formula, space group, case, functional, remark, result, experimental value
CdSnAs2, Fdd2, -, r2SCAN, -, V/N 28 A^3/atom, -
InLaPd2, "R-3m, No. 166", -, PBEsol, -, V/N 22 A^3/atom, "InLaPd2 (P63/mmc): volume 21.84 Å³/atom (293 K, diffraction)"
LaTaN2O, "Fmmm, No. 69", +1% (100) biaxial strain, PBEsol, -, E_strain 3.822 meV/atom; mean in-plane stress (negative in compression) 4.991 GPa, -
KCaSbBr2Cl4, "C2, No. 5", -, LDA, doubtful, CBM effective mass 1.45 mₑ, -